DFT results

[DFT-HSE06] Pb2InNbO6 in Amm2: computed energy gap = 4.01 eV
[PET-OMat-S+D3(BJ) (machine-learned potential)] Al2Te3 in Cc: volume = 31.0 Å³/atom
[PBE+D3(BJ)] AuAlSSe in R3m: E_form = -0.42 eV per atom
[HSE06@PBE] Ga4Se3S, two-dimensional structure: computed energy gap = 2.87 eV
[DFT-HSE06] KYCoO3 in Imm2: net spin moment = 0.17 μB/atom
[DFT-r2SCAN] zinc blende SiGe (remark: doubtful: it includes the strain energy of another functional's geometry): E_form = 0.02 eV per atom
[MACE-MPA-0 (machine-learned potential)] Ta2TiVC4 in P2/m (remark: without LO-TO splitting): highest Γ-point phonon frequency = 725 1/cm
[DFT-PBEsol] CdZnS2 in P3m1, +1% biaxial strain in the (0001) plane, other dimensions held (remark: doubtful): mean electronic dielectric constant ε_∞ = 6.260, mean long-wavelength refractive index = 2.502
[DFT-PBEsol] CoPd2Pt in Cm: average DOS within approximately ±0.2 eV of the Fermi level = 1.138 states/eV per atom, average v_F = 2.899 10⁵ m/s, spin polarization ratio near the Fermi energy = -53.65 %, highest spin magnetic moment among all atomic sites = 2.084 μ_B
[MACE-MPA-0 (machine-learned potential)] TiSi in Fm-3m: volume = 16.1 Å³/atom
[optB88-vdW] AlNbO4 in I41/a, at 5 GPa: computed smallest valence-to-conduction band gap at the same k-point = 3.009 eV
[DFT-PBEsol] VW2CN2 in P3m1, at 2 GPa: volume = 11.5 Å³/atom
[HSE06@PBE] γ-Si3N4 in Fd-3m, -2.4% biaxial strain in the (001) plane: computed energy gap = 4.63 eV [lab value: unstrained Si3N4 (γ, spinel, Fd-3m): band gap 5.05 eV]
[SevenNet-l3i5 (machine-learned potential)] Al2BiAs in P-4m2: bulk elastic modulus = 46 GPa
[GW (G0W0 from PBE)] tetragonal BaTiO3: computed smallest valence-to-conduction band gap at the same k-point = 3.724 eV [lab value: smallest direct gap 3.05 eV (298 K, optical absorption)]
[DFT-PBE] TlGaBi2 in P3m1, on the lattice of InGaBi2: average nearest-neighbor distance = 2.829 Å, ⟨d⟩ from the Tl site to its 4 NNs = 2.956 Å
[HSE06@PBE] YNbO4 in P-4m2: computed smallest valence-to-conduction band gap at the same k-point = 4.045 eV [lab value: YNbO4 (monoclinic fergusonite, C2/c): band gap 4.56 eV (powder, 300 K, diffuse reflectance)]
[PET-OMat-S+D3(BJ) (machine-learned potential)] WS2 in P63/mmc, +2% biaxial strain in the (0001) plane, other dimensions held (remark: without LO-TO splitting): highest Γ-point phonon frequency = 427 1/cm [lab value: WS2 (P63/mmc): highest zone-centre phonon 438 cm⁻¹ (at 300 K, by infrared reflectance, on a pressed pellet)]
[DFT-PBE] RuIrCo in Imm2, -0.8% uniaxial strain along [001]: computed energy gap = 0.00 eV
[AM05] Ni3Pd3InSn in Pmm2: average DOS within approximately ±0.2 eV of the Fermi level = 1.187 states/eV per atom, spin polarization ratio near the Fermi energy = -45.79 %, highest spin magnetic moment among all atomic sites = 0.696 μ_B
[DFT-PBE] BaLaZn2Ge2 in P-6m2: volume = 25.8 Å³/atom
[DFT-r2SCAN] Ga4PSb3 in Cm (remark: doubtful): average DOS within approximately ±0.2 eV of the Fermi level = 0.015 states/eV per atom
[rSCAN] ScIn2GaO6 in R3: hole effective mass m_h* harmonically averaged over directions = 2.039 m0
[DFT-PBEsol] Sr2TiMnO6 in Fm-3m (remark: not the ground state): bulk elastic modulus = 189 GPa
[DFT (LDA)] Hf2ZrGeO8 in P-4m2: computed smallest valence-to-conduction band gap at the same k-point = 0.966 eV
[DFT-r2SCAN] Ta3TiSi8 in C222, +2.4% uniaxial strain along [010]: volume = 14.5 Å³/atom
[DFT (LDA)] Sr2HfGeO6 in Fm-3m: lowest zone-centre optic mode frequency (negative when imaginary) = -116.0 1/cm
[DFT-PBEsol] SrSnNCl in R3m: electron effective mass = 0.31 m0
[rSCAN] Ga2NAs in P-4m2 (remark: doubtful: it includes the strain energy of another functional's geometry): E − E(Pmn21) = 103.1 meV/atom
[DFT-r2SCAN] WMoS4, two-dimensional structure: average in-plane Young's modulus Y_2D = 138.8 N/m
[PW91] LiAgH2O2 in Pma2 (remark: doubtful): hole effective mass m_h* harmonically averaged over directions = 2.097 m0
[PBE+U] Rb2Co3O4 in C2/c: highest spin magnetic moment among all atomic sites = 2.620 μ_B